Simulation summary

## HfC (Fm-3m), on the lattice of TiC
WC results
polycrystalline Poisson's ratio ν (Hill average): 0.272
longitudinal sound speed in the polycrystalline material: 7.659 km s⁻¹
isotropic aggregate VS: 4.285 km s⁻¹
θD^el: 659.5 K
experimental value: unstrained HfC (NaCl type, Fm-3m): Debye temperature 549 K (calorimetric); unstrained HfC (cubic, Fm-3m): Poisson's ratio 0.18

## ErZnPb (F-43m)
LAK results
remark: not the ground state
D(E) averaged from about 0.2 eV below to about 0.2 eV above EF: 1.555 states/eV per atom
mean carrier speed at the Fermi energy: 1.868 10⁵ m/s
electron spin polarization in an energy window around EF: -72.17 %
max. atomic spin moment ms: 2.635 μB

## Li2H2OTe (Pm)
DFT (PBE) results
formation energy per atom: -0.91 eV atom⁻¹

## ordered Cd0.25Zn0.75O (P-4m2)
PET-OMat-S (machine-learned potential) results
B0: 118 GPa

## ordered Mg0.5Cd1.5CuO3 (P3m1), +0.8% biaxial strain in the (0001) plane
DFT (r2SCAN) results
calculated VBM–CBM gap: 0.00 eV

## ordered HfGe0.5Si0.5O4 (I-4)
PBE0@PBE results
calculated direct band gap: 7.491 eV

## V2O5 (Pmm2)
DFT (PBEsol) results
volume per atom: 10.4 Å3/atom
experimental value: V2O5 (Pmmn): volume 12.80 Å³/atom (292 K, diffraction)

## ordered W0.25Mo0.75SSe (Cm), +4.5% uniaxial strain along [001]
DFT (LDA) results
conduction-band effective mass: 0.68 m_e

## wurtzite CdTe, +0.5% biaxial strain in the (0001) plane
SevenNet-0 (machine-learned potential) results
remark: without LO-TO splitting
ω_max(Γ): 128 1/cm
experimental value: unstrained CdTe (F-43m): highest zone-centre phonon 141 cm⁻¹ (Raman scattering)

## ordered GeS0.5Se0.25Te0.25 (Pm)
DFT (LDA) results
remark: doubtful
conduction-band effective mass: 0.86 m_e

## AgZn2InSe4 (Cm)
MACE-MPA-0 (machine-learned potential) results
Hill shear modulus: 16.60 GPa
E_Hill: 44.61 GPa

## MnCoB8 (P2/m)
PW91 results
net magnetic moment μ: 0.10 μ_B/atom

## Cd4S2TeSe (Pm), Pm order with 46% unlike pairs
DFT (r2SCAN) results
lattice constant a: 6.076 Å
cell parameter along the b axis: 4.326 Å
c-axis length: 8.674 Å
calculated density: 5.246 g/cm^3
mean nearest-neighbor separation: 2.599 Å

## rock-salt VC (Fm-3m)
DFT (PBE) results
volume per atom: 9.0 Å3/atom
experimental value: volume 9.14 Å³/atom (diffraction)

## ordered Sn0.25Si0.25Ge0.5 (P-4m2), -2% uniaxial strain along [100]
DFT (PBE) results
strain energy per atom: 3.154 meV per atom
uniaxial stress (tension positive): -1.857 GPa

## TiRu (P4/nmm)
DFT (PBE) results
calculated VBM–CBM gap: 0.00 eV
experimental value: TiRu (B2, Pm-3m): band gap 0 eV (a metal, no gap)

## ordered GeS0.5Te0.5 (Cm), -4.5% uniaxial strain along [010]
PET-OMAD-S (machine-learned potential) results
volume per atom: 22.8 Å3/atom

## Cd2HfSnO6 (P4/m)
DFT (PBEsol) results
hole effective mass (harmonic mean over directions): 1.656 m_e

## BeSO4 (I-4)
PET-OMAD-S (machine-learned potential) results
volume per atom: 11.9 Å3/atom
experimental value: volume 11.59 Å³/atom (diffraction)

## AgAs3 (Pm-3m)
DFT (PBE) results
formation energy per atom: 0.44 eV atom⁻¹

## ordered In0.5Al0.5Sb (Pmc21)
DFT (PBEsol) results
calculated VBM–CBM gap: 0.50 eV

## cubic CsTlCl3 (Fm-3m), +1.5% uniaxial strain along [111]
SevenNet-0 (machine-learned potential) results
strain energy per atom: 0.180 meV per atom
uniaxial stress (tension positive): 0.124 GPa

## HfZrC2 (P4/mmm)
DFT (PBEsol) results
formation energy per atom: -0.98 eV atom⁻¹

## ZnSiN2 (P3m1)
r2SCAN+D3(BJ) results
volume per atom: 10.4 Å3/atom